LaMg5Ru2 (P42/ncm) was studied in DFT (r2SCAN), where its cell volume per atom equals 21.1 Å³ per atom.
CaGaSn2 (I4/mmm) was studied in DFT (r2SCAN), where its cell volume per atom equals 24.7 Å³ per atom.
Within DFT (r2SCAN), Na3SbF6 (P21/c) is found to have a cell volume per atom of 14.2 Å³ per atom.
TiGeSe3 (P-1) was studied in r2SCAN+rVV10, where its cell volume per atom equals 23.0 Å³ per atom.
Ti2Ru4Ga3 (P-3m1) was studied in DFT (r2SCAN), where its cell volume per atom equals 14.1 Å³ per atom.
Mg2Ni3Ge2 (R3m) was studied in DFT (r2SCAN), where its cell volume per atom equals 13.9 Å³ per atom.
La3Al2TiO9 (C2/m) was studied in r2SCAN+U, where its cell volume per atom equals 11.4 Å³ per atom.
Within DFT (r2SCAN), Co4Ge5 (P21/m) is found to have a cell volume per atom of 13.4 Å³ per atom.
Ca3ZnGe3 (C2/m) was studied in DFT (r2SCAN), where its cell volume per atom equals 22.8 Å³ per atom.
Within DFT (r2SCAN), Sc2MnAl (P4/mmm) is found to have a cell volume per atom of 19.4 Å³ per atom.
YAg2Al5 (Immm) was studied in DFT (r2SCAN), where its cell volume per atom equals 18.7 Å³ per atom.
La2O2(O2) (Amm2) was studied in DFT (r2SCAN), where its cell volume per atom equals 15.5 Å³ per atom.
Within DFT (r2SCAN), TiNbAl2 (I-4m2) is found to have a cell volume per atom of 16.4 Å³ per atom.
La2CrC2 (C2/m) was studied in DFT (r2SCAN), where its cell volume per atom equals 18.6 Å³ per atom.
Within r2SCAN+rVV10, Rb2OsI2Br4 (Fmmm) is found to have a cell volume per atom of 33.8 Å³ per atom.
Within r2SCAN+rVV10, BaCuAsSe3 (P21/m) is found to have a cell volume per atom of 24.8 Å³ per atom.
Within r2SCAN+rVV10, Mg3SnSe4 (I-42m) is found to have a cell volume per atom of 28.6 Å³ per atom.
Within DFT (r2SCAN), Y4GeSe2S (P2/m) is found to have a cell volume per atom of 23.8 Å³ per atom.
Within r2SCAN+rVV10, Cs3Bi2NpS6 (C2/m) is found to have a cell volume per atom of 30.3 Å³ per atom.
Within DFT (r2SCAN), YZrSi2 (Pmc21) is found to have a cell volume per atom of 19.5 Å³ per atom.
Within DFT (r2SCAN), TaSbO4 (P-1) is found to have a cell volume per atom of 13.9 Å³ per atom. In experiments on TaSbO4 (Pnna), the volume is 13.37 Å³/atom (diffraction).
Within r2SCAN+rVV10, K2LaPaTe4 (P2/m) is found to have a cell volume per atom of 37.1 Å³ per atom.
Ho3Cu3Sb4 (I-43d) was studied in DFT (r2SCAN), where its cell volume per atom equals 21.5 Å³ per atom.
Y2Ir5GaB2 (P4/mbm) was studied in DFT (r2SCAN), where its cell volume per atom equals 14.3 Å³ per atom.
AgPt4Se8 (F-43m) was studied in DFT (r2SCAN), where its cell volume per atom equals 23.2 Å³ per atom.
TlCoTiS3 (P21/m) was studied in DFT (r2SCAN), where its cell volume per atom equals 20.7 Å³ per atom.
Ni2Cu6Au (R-3m) was studied in DFT (r2SCAN), where its cell volume per atom equals 12.0 Å³ per atom.
MgRhAuZn (Pmmm) was studied in DFT (r2SCAN), where its cell volume per atom equals 15.0 Å³ per atom.
Within DFT (r2SCAN), NaMg2IO6 (Pnnm) is found to have a cell volume per atom of 11.5 Å³ per atom.
Ta6GaAl (R-3) was studied in DFT (r2SCAN), where its cell volume per atom equals 17.3 Å³ per atom.
Within DFT (r2SCAN), Mg3AgZn (Pmmn) is found to have a cell volume per atom of 19.6 Å³ per atom.
Within DFT (r2SCAN), AgCuPS4 (I-4) is found to have a cell volume per atom of 21.6 Å³ per atom.